Ti2NbMoN4 (P3m1), under uniaxial strain of +0.5% in the [1-100] direction; PBE; cell length a: 2.908 Å; unit-cell edge length c: 11.18 Å; density: 6.937 g/cc; mean nearest-neighbor separation: 2.153 Å; d_min(Mo–first shell): 2.150 Å; largest Mo–ligand distance in the first coordination shell: 2.166 Å
Mo12Pt2AgAl (P2/m), -2% (010) biaxial strain; PBE; cell length a: 6.936 Å; length of lattice vector b: 5.081 Å; unit-cell edge length c: 6.944 Å; density: 11.38 g/cc; mean nearest-neighbor separation: 2.525 Å; d_min(Al–first shell): 2.707 Å
antiperovskite Fe3GaN (Pm-3m), no spin; PBE; cell length a: 3.727 Å; density: 8.059 g/cc; mean nearest-neighbor separation: 2.018 Å [experiment: Fe3GaN (Pm-3m): a = 3.797 Å (powder, X-ray diffraction)]
HfSnS4 (P-3m1), under uniaxial strain of -1% in the [11-20] direction; PBE+D3(BJ); cell length a: 3.633 Å; unit-cell edge length c: 11.62 Å; density: 5.353 g/cc; mean nearest-neighbor separation: 2.554 Å; d_min(S–first shell): 2.542 Å; largest S–ligand distance in the first coordination shell: 2.578 Å
AgTlV2O6 (C2/c); PBE+U; cell length a: 11.06 Å; length of lattice vector b: 10.48 Å; unit-cell edge length c: 5.986 Å; lattice parameter β (conventional cell): 105.6 deg [experiment: a = 10.736, b = 10.227, c = 5.83 Å (diffraction, on the paper's own axes)]
Zr3NbC4 (R-3m); r2SCAN; cell length a: 3.287 Å; unit-cell edge length c: 32.26 Å; density: 6.844 g/cc; mean nearest-neighbor separation: 2.312 Å; d_min(C–first shell): 2.275 Å; largest C–ligand distance in the first coordination shell: 2.354 Å
MgGaAlO4 (Imma); PBEsol; cell length a: 5.780 Å; length of lattice vector b: 5.858 Å; unit-cell edge length c: 8.255 Å; density: 4.396 g/cc; mean nearest-neighbor separation: 1.941 Å
antifluorite Mg2C; PBEsol; cell length a: 5.424 Å; density: 2.523 g/cc; mean nearest-neighbor separation: 2.349 Å; d_min(C–first shell): 2.349 Å; largest C–ligand distance in the first coordination shell: 2.349 Å [experiment: density 2.503 g/cm³ (cubic)]
TaIrS4 (Pmn21), -0.8% (001) biaxial strain; PBE+D3(BJ); cell length a: 3.433 Å; length of lattice vector b: 11.14 Å; unit-cell edge length c: 11.55 Å; density: 7.536 g/cc; mean nearest-neighbor separation: 2.389 Å; d_min(S–first shell): 2.347 Å
TaW (Cmmm); PBEsol; cell length a: 3.206 Å; length of lattice vector b: 4.572 Å; unit-cell edge length c: 4.509 Å; density: 18.34 g/cc; mean nearest-neighbor separation: 2.766 Å; min. NN distance for W: 2.766 Å
Ba4Zn2AsPBi2 (Cm), +3% (001) biaxial strain; PBE; cell length a: 16.07 Å; length of lattice vector b: 7.092 Å; unit-cell edge length c: 7.084 Å; density: 5.602 g/cc; mean nearest-neighbor separation: 2.951 Å; d_min(Bi–first shell): 2.932 Å
ZrSnO4 (Cmmm), -1% (010) biaxial strain; PBEsol; cell length a: 6.733 Å; length of lattice vector b: 6.889 Å; unit-cell edge length c: 3.180 Å; density: 6.168 g/cc; mean nearest-neighbor separation: 2.061 Å; d_min(Sn–first shell): 2.047 Å